Calculated properties

Zr$_{3}$FeRh$_{2}$ in #123 by DFT-LDA → net spin moment 0.12 μ_B/atom
alpha-Li$_{2}$O, +1.6% [110] uniaxial strain by r²SCAN → mean atomic volume 8.0 Å^3/atom [experiment: unstrained Li2O (Fm-3m): volume 8.19 Å³/atom (diffraction)]